Within r2SCAN+rVV10, C₆H₄S₄ (space group P2₁/c) (at 4.5 GPa) is found to have a mean electron effective mass of 0.99 electron masses.
Within DFT-LDA, C₆H₆In₂F₂Se₄ (space group P1̄) (at 1 GPa) (remark: doubtful) is found to have a hole mass (harmonic mean over directions) of 3.569 m_e.
Within vdW-DF-cx, Li2PdIn (space group F-43m) is found to have a density of states within about 0.2 eV of the Fermi level of 0.376 states/eV per atom, a mean Fermi velocity of 8.806 10⁵ m/s, a shear modulus (Hill average) of 21.92 GPa, a Young's modulus (Hill average) of 59.06 GPa, an elastic constant C11 of 74.59 GPa and an elastic constant C12 of 59.36 GPa.
Al₂Co₄WTa (space group P4/mmm) was studied in PBEsol+SOC, where its density of states within about 0.2 eV of the Fermi level equals 0.784 states/eV per atom, its largest spin moment on one atom equals 0.922 μB and its largest orbital moment on one atom, in size equals 0.061 μB.
Within MACE-MPA-0 (machine-learned potential), HfPbSiO₅ (space group C2/c) (-1.5% biaxial strain in the (100) plane) is found to have a volume of 13.8 Å³ per atom.
Within HSE06 hybrid DFT, In₂Al₃As₃Bi₂ (space group Imm2) is found to have a theoretical smallest direct gap of 0.220 eV.
Within rSCAN, Sn₃ZrS₇Te (space group P3m1) is found to have a density of states within about 0.4 eV of the Fermi level of 0.168 states/eV per atom.
Within DFT (PBEsol), NbSr₄Sb₃O₁₄ (space group Cm) (+1% biaxial strain in the (001) plane) is found to have an energy relative to the unstrained cell of 2.103 meV/atom and a mean in-plane stress, positive in tension of 2.622 GPa.
Within DFT (PBEsol), Pd₄NdLa₂Mg₄ (space group Immm) is found to have a density of 6.486 g/cm³, a mean distance to the nearest neighbour of 2.806 Å, a lattice constant a of 4.112 Å, a lattice constant b of 8.033 Å, a lattice constant c of 14.65 Å and a mean distance from the Pd site to its 9 nearest neighbours of 2.957 Å.
Within HSE06 hybrid DFT, CoAu3Ta4 (space group P-3m1) is found to have a volume of 19.0 Å³ per atom.
Within DFT-LDA, MnNb₅ (space group P4/mmm) (+2% uniaxial strain along [100]) is found to have a theoretical band gap of 0.00 eV.
Within PET-OMat-S (machine-learned potential), Sc2MnCdC (space group P4/mmm) (remark: not the ground state; without LO-TO splitting) is found to have a highest zone-center phonon frequency of 682 cm⁻¹.
Within TM, BiCa₂I (space group P4/mmm) is found to have a density of states within about 0.2 eV of the Fermi level of 0.108 states/eV per atom.
Within HSE06+D3(BJ), C₅H₅I₃GaN (space group P2₁/c) (on the lattice of C5H5Br3GaN) is found to have a bulk modulus of 22 GPa.
Within r2SCAN meta-GGA, Fe₃Ti₅ (space group Cmmm) is found to have a formation energy of -0.04 eV per atom.
Within r2SCAN+D3(BJ), C₂CuN₂Se₂ (space group C2/m) (at 1 GPa) (remark: doubtful) is found to have a net magnetic moment of 0.07 μB per atom.
Within r2SCAN meta-GGA, NaSr2Fe2N3 (space group C2/c) (-1.5% uniaxial strain along [100]) is found to have a net magnetic moment of 0.00 μB per atom.
Within DFT (PBEsol), Bi₂Sr₂O₂S₃ (space group C2/m) is found to have a theoretical band gap of 1.36 eV.
Experiment gives LaF3 (P-3c1) a band gap of 9.7 eV. Within HSE06 hybrid DFT, lanthanum trifluoride (space group P6₃/mmc) is found to have a theoretical smallest direct gap of 9.560 eV.
Cu₂Ni₃Ag (space group P3̄m1) was studied in r2SCAN meta-GGA, where its elastic constant C13 equals 109.0 GPa, its elastic constant C33 equals 300.0 GPa, its elastic constant C44 equals 52.85 GPa, its largest spin moment on one atom equals 0.534 μB, its Poisson's ratio (Hill average) equals 0.336 and its longitudinal speed of sound in a polycrystal equals 5.157 km/s.
Within HSEsol, Rh₅Pd₃W (space group Imm2) is found to have a theoretical band gap of 0.00 eV.
CdKCO₃F (space group P6̄m2) was studied in DFT (PBEsol) (remark: doubtful), where its hole mass (harmonic mean over directions) equals 6.757 m_e.
Within r2SCAN meta-GGA, Bi₂CaLi₂Na₂ (space group R3̄m) is found to have an elastic Debye temperature of 227.7 K.
Within DFT (PBEsol), RuAg (space group P4/mmm) is found to have a volume of 14.9 Å³ per atom.
Within WC, Zn₂PbSeTe₂ (space group P3m1) is found to have a theoretical smallest direct gap of 0.850 eV.
Measurements on unstrained CoMn2Ge (F-43m) find a saturation moment per atom of 0.7475 μB (polycrystal, 5 K, SQUID). CoMn₂Ge (space group P4/mmm) (+3% biaxial strain in the (001) plane) was studied in BEEF-vdW, where its net magnetic moment equals 1.64 μB per atom.
TiCoCu (space group I4mm) was studied in vdW-DF-cx, where its net magnetic moment equals 0.09 μB per atom.
Within SevenNet-0 (machine-learned potential), ZrAl₂BaO₆ (space group P4/mmm) is found to have a lowest optical phonon at the zone centre (negative if imaginary) of -244.1 cm⁻¹.
Within r2SCAN+D3(BJ), InSnS3 (space group C2/m) is found to have a formation energy of -0.58 eV per atom.
CdZnAg₂Pd₄ (space group P4/mmm) was studied in DFT (PBEsol), where its density of states within about 0.2 eV of the Fermi level equals 0.263 states/eV per atom.
Within DFT (PBEsol), AlRu₅W₂ (space group Amm2) is found to have a density of states within about 0.2 eV of the Fermi level of 0.808 states/eV per atom, a shear modulus (Hill average) of 107.0 GPa, a Young's modulus (Hill average) of 287.3 GPa, a Poisson's ratio (Hill average) of 0.343, a longitudinal speed of sound in a polycrystal of 5.780 km/s and a transverse speed of sound in a polycrystal of 2.827 km/s.
Within optB88-vdW, O1-nickel dioxide (remark: doubtful: it relaxed to a cell whose proportions differ from the given one's by over 8%) is found to have a theoretical band gap of 0.82 eV.